We ran r2SCAN-L on Pt1 S1 Si1 [#29] (10 GPa) and found that its V/N is 15.6 Å³ per atom.
We ran HSE06 on Cu1 Mo1 Ni1 [#187] and found that its V/N is 12.2 Å³ per atom.
We ran OFR2 on Al6 Co1 Ir2 Ti3 [#65] and found that its V/N is 14.4 Å³ per atom.
We ran BLYP on Cu1 Ir1 [#99] and found that its V/N is 14.3 Å³ per atom.
We ran r²SCAN on Ta5 V3 [#123] and found that its V/N is 16.3 Å³ per atom.
We ran r²SCAN on Sr4 Te3 [#166] ([11-20] axis strained uniaxially by -2%) and found that its V/N is 41.1 Å³ per atom.
We ran PET-OMat-S (machine-learned potential) on Br1 Ca3 Cl1 S2 [#8] and found that its V/N is 28.0 Å³ per atom.
When Al1 As1 In3 P1 Sb2 [#8] is calculated with MACE-MPA-0 (machine-learned potential), the V/N is 30.2 Å³ per atom.
We ran PBEsol on Lu4PAsBiSb [P2/m] and found that its V/N is 24.2 Å³ per atom.
When SrCaPt2Ge6 [Amm2] is calculated with r²SCAN, the V/N is 20.2 Å³ per atom.
When As4 Si3 [#176] is calculated with BEEF-vdW, the V/N is 25.8 Å³ per atom.
When Ge1 La3 Zn2 [#123] is calculated with PBEsol, the V/N is 25.1 Å³ per atom.
When Ge1 Si7 W4 [#99] is calculated with rev-vdW-DF2, the V/N is 13.8 Å³ per atom.
When F2 La1 Lu3 N2 Se2 [#8] (+0.5% (010) biaxial strain) is calculated with PBEsol, the V/N is 18.6 Å³ per atom.
We ran PET-MAD-S 1.6 (machine-learned potential) on Ca1 Lu1 S2 [#123] and found that its V/N is 21.0 Å³ per atom.
When Al7 Cu1 [#47] is calculated with GAM, the V/N is 15.0 Å³ per atom.
We ran BLYP on 2H-ZnSe and found that its V/N is 25.1 Å³ per atom. In experiments on it, the volume is 22.39 Å³/atom (diffraction).
When Mg1 Se1 [#59] is calculated with PET-OMat-S (machine-learned potential), the V/N is 29.1 Å³ per atom.
When monoclinic InSe [C2/m] is calculated with rev-vdW-DF2, the V/N is 26.9 Å³ per atom.
When O4 Sn1 Ti1 [#141] is calculated with r2SCAN+D3(BJ), the V/N is 12.0 Å³ per atom.
When Be1 Cd3 Te4 [#38] is calculated with vdW-DF2, the V/N is 35.2 Å³ per atom.
We ran BLYP on Mg1 S2 Se3 Zn4 [#160] and found that its V/N is 24.4 Å³ per atom.
When SrZrRh2 [P4/mmm] is calculated with r²SCAN, the V/N is 20.3 Å³ per atom.
When Ba1 O6 Se2 Sr1 [#148] ([1-100] axis strained uniaxially by +0.5%) is calculated with PBEsol, the V/N is 17.6 Å³ per atom.
When As2 Be2 K1 Li1 [#164] is calculated with r²SCAN, the V/N is 18.8 Å³ per atom.
When Fe1 O1 Sc3 [#221] (-1.5% (111) biaxial strain) is calculated with PBEsol, the V/N is 15.4 Å³ per atom.
When Ag1 La1 Li2 P2 [#164] ([0001] axis strained uniaxially by +3%) is calculated with PET-MAD-S 1.6 (machine-learned potential), the V/N is 18.4 Å³ per atom.
When ThOsH6 [R-3m] is calculated with MACE-MPA-0 (machine-learned potential), the V/N is 8.7 Å³ per atom.
We ran vdW-DF3-opt1 on Cd1 Mg2 O3 [#164] (6 GPa) and found that its V/N is 10.2 Å³ per atom.
We ran HSE06+D3(BJ) on Hf1 Pt1 Se6 Zr1 [#156] and found that its V/N is 22.5 Å³ per atom.
We ran r²SCAN on Hf2Ti2Al3 [P6/mmm] and found that its V/N is 17.8 Å³ per atom.
We ran PET-MAD-S 1.6 (machine-learned potential) on Al3 Cu1 Nb1 Ta1 [#160] ([1-100] axis strained uniaxially by -2%) and found that its V/N is 14.7 Å³ per atom.